First-principles data

Calculations on Y₃Ni₂MnAl₃ (P6̄2m, no. 189) (-1.5% biaxial strain parallel to (0001)) with GGA-PBEsol yield an a of 6.814 Å, a length of lattice vector c of 3.996 Å, a D_calc of 5.375 g/cm3, a mean nearest-neighbour distance of 2.690 Å, a shortest bond length from Mn to its first coordination sphere of 2.592 Å and a longest Mn–X distance (X = first-shell neighbor) of 2.859 Å.
With GGA-PBEsol, we obtain for C₄H₇I₂NS₂ (Cc, no. 9) an a of 16.52 Å, a cell parameter along the b axis of 5.835 Å, a length of lattice vector c of 12.96 Å, a D_calc of 2.603 g/cm3, a mean nearest-neighbour distance of 1.416 Å and an interaxial angle β in the conventional cell of 127.8 deg. In the lab, it shows a = 16.121, b = 5.95, c = 13.105 Å (293 K, X-ray diffraction, on the paper's own axes).
With r2SCAN+D3(BJ), we obtain for WMo₃S₆Se₂ (Imm2, no. 44) an a of 3.204 Å, a cell parameter along the b axis of 25.08 Å, a length of lattice vector c of 5.543 Å, a D_calc of 6.130 g/cm3, a mean nearest-neighbour distance of 2.420 Å and a shortest bond length from Se to its first coordination sphere of 2.518 Å.
Calculations on C₃₄H₁₆ (P2₁/c, no. 14) (-0.75% biaxial strain parallel to (001)) with HSE06+D3 yield an a of 11.43 Å, a cell parameter along the b axis of 5.135 Å, a length of lattice vector c of 15.76 Å, a D_calc of 1.524 g/cm3, a mean nearest-neighbour distance of 1.197 Å and a shortest bond length from C to its first coordination sphere of 1.080 Å.
Calculations on C₆H₁₆ClN (P31c, no. 159) (P = 0.5 GPa) with r2SCAN+D3(BJ) yield an a of 8.070 Å, a length of lattice vector c of 6.828 Å, a D_calc of 1.187 g/cm3, a mean nearest-neighbour distance of 1.125 Å, a shortest bond length from Cl to its first coordination sphere of 2.011 Å and a longest Cl–X distance (X = first-shell neighbor) of 2.011 Å. Measurements on C6H16ClN (P31c) at ambient pressure find a = 8.254, c = 6.996 Å (120 K, diffraction).
Calculations on Cd3Zn3SeTe5 (P2/m) (at 1.5 GPa) with r2SCAN meta-GGA yield an a of 7.123 Å, a cell parameter along the b axis of 4.102 Å, a length of lattice vector c of 10.11 Å, a D_calc of 7.034 g/cm3, a mean nearest-neighbour distance of 2.788 Å and a shortest bond length from Zn to its first coordination sphere of 2.699 Å.
Calculations on PuGe₂ (C2/c, no. 15) (under uniaxial strain of +1.5% in the [001] direction) with GGA-PBEsol (remark: doubtful: the cells may differ in a second way, such as a distortion that only some of them made, so their differences needn't come from the stated change) yield an a of 5.589 Å, a cell parameter along the b axis of 5.583 Å, a D_calc of 10.51 g/cm3, a mean nearest-neighbour distance of 2.627 Å, a shortest bond length from Ge to its first coordination sphere of 2.430 Å and a longest Ge–X distance (X = first-shell neighbor) of 2.530 Å. Experimentally, unstrained PuGe2 (I41/amd) has a density of 10.6 g/cm³ (theoretical).
Calculations on Pb3CdSe4 (P4/mmm) (-4.5% uniaxial strain along [110]) with r2SCAN meta-GGA yield an a of 4.230 Å, a length of lattice vector c of 12.12 Å, a D_calc of 8.050 g/cm3, a mean nearest-neighbour distance of 2.888 Å, a shortest bond length from Cd to its first coordination sphere of 2.844 Å and a longest Cd–X distance (X = first-shell neighbor) of 3.067 Å.
Calculations on Tl₃AsS₃ (R3m, no. 160) with GGA-PBEsol yield an a of 9.446 Å, a length of lattice vector c of 6.975 Å, a D_calc of 7.248 g/cm3, a mean nearest-neighbour distance of 2.586 Å, a shortest bond length from As to its first coordination sphere of 2.270 Å and a longest As–X distance (X = first-shell neighbor) of 2.270 Å. Experimentally, Tl3AsS3 (R3m) has a = 9.571, c = 6.989 Å (single crystal, single-crystal diffraction) and a density of 7.04 g/cm³ (ellisite, X-ray density, X-ray diffraction).
With r2SCAN+D3(BJ), we obtain for Mo₂Re₂S₇Se (P3m1, no. 156) (P = 0.5 GPa) an a of 3.206 Å, a length of lattice vector c of 24.21 Å, a D_calc of 6.687 g/cm3, a mean nearest-neighbour distance of 2.401 Å, a shortest bond length from Re to its first coordination sphere of 2.374 Å and a longest Re–X distance (X = first-shell neighbor) of 2.389 Å.
Calculations on CrAuSe₄ (P2/m, no. 10) (spin-parallel state) with GGA-PBEsol yield an a of 4.937 Å, a cell parameter along the b axis of 3.699 Å, a length of lattice vector c of 6.982 Å, a D_calc of 7.358 g/cm3 and a mean nearest-neighbour distance of 2.479 Å.
Calculations on SiH₂Br₂ (C2/c, no. 15) (P = 2 GPa) with HSE06+D3 yield an a of 12.93 Å, a cell parameter along the b axis of 4.327 Å, a length of lattice vector c of 15.00 Å, a D_calc of 3.213 g/cm3, a mean nearest-neighbour distance of 1.761 Å and a shortest bond length from Br to its first coordination sphere of 2.205 Å.
With r2SCAN+D3(BJ), we obtain for AgC4N3 (Ima2) (+0.8% biaxial strain in the (010) plane) an a of 7.904 Å, a cell parameter along the b axis of 9.354 Å, a length of lattice vector c of 6.437 Å, a D_calc of 2.763 g/cm3, a mean nearest-neighbour distance of 1.314 Å and a shortest bond length from Ag to its first coordination sphere of 2.119 Å. Experimentally, AgC4N3 (Ima2) has a = 8.008, b = 10.072, c = 6.228 Å (single crystal, 250 K, single-crystal X-ray diffraction, on the paper's own axes).
Calculations on SnPt₃S₃Se₅ (Pm, no. 6) (+2% biaxial strain parallel to (001)) with r2SCAN+D3(BJ) yield an a of 6.492 Å, a cell parameter along the b axis of 3.755 Å, a length of lattice vector c of 10.69 Å, a D_calc of 7.618 g/cm3, a mean nearest-neighbour distance of 2.476 Å and a shortest bond length from Pt to its first coordination sphere of 2.415 Å.
With r2SCAN+rVV10, we obtain for Ni₂CuAuTe₈ (C2/m, no. 12) an a of 10.38 Å, a cell parameter along the b axis of 7.903 Å, a length of lattice vector c of 8.686 Å, a D_calc of 8.058 g/cm3, a mean nearest-neighbour distance of 2.613 Å and an interaxial angle β in the conventional cell of 126.0 deg.
Calculations on Si₃Ge₇ (I4̄m2, no. 119) with HSE06 hybrid DFT yield an a of 3.960 Å, a length of lattice vector c of 27.94 Å, a D_calc of 4.493 g/cm3, a mean nearest-neighbour distance of 2.417 Å, a shortest bond length from Si to its first coordination sphere of 2.379 Å and a longest Si–X distance (X = first-shell neighbor) of 2.409 Å.